{"compound": "wurtzite BP", "experiment": "BP (F-43m): formation enthalpy -115 kJ/mol (give or take 0.024, from β-rhombohedral boron and white phosphorus, at 298 K, by fluorine combustion calorimetry)", "method": "PBE+D3", "enthalpy of formation [eV atom⁻¹]": -0.49}
{"compound": "trigonal TaNbN", "space_group": "P3m1", "method": "r²SCAN", "enthalpy of formation [eV atom⁻¹]": -0.92}
{"compound": "HfZr2C3", "space_group": "I4/mmm", "method": "SevenNet-l3i5 (machine-learned potential)", "enthalpy of formation [eV atom⁻¹]": -0.91}
{"compound": "D022 NbPd3", "space_group": "I4/mmm", "method": "DFT-LDA", "enthalpy of formation [eV atom⁻¹]": -0.48}
{"compound": "Hf2NbCN2", "space_group": "P-3m1", "method": "DFT-LDA", "enthalpy of formation [eV atom⁻¹]": -1.59}
{"compound": "cubic Ti4FeRe3", "space_group": "Im-3m", "method": "GGA-PBEsol", "enthalpy of formation [eV atom⁻¹]": -0.40}
{"compound": "Li3In2", "space_group": "R-3m", "experiment": "formation enthalpy -130.5 kJ/mol, or -0.2705 eV/atom (298 K, solution calorimetry in liquid tin)", "method": "r²SCAN", "enthalpy of formation [eV atom⁻¹]": -0.37}
{"compound": "tetragonal ZrNb2CN2", "space_group": "I4/mmm", "method": "GGA-PBEsol", "enthalpy of formation [eV atom⁻¹]": -1.14}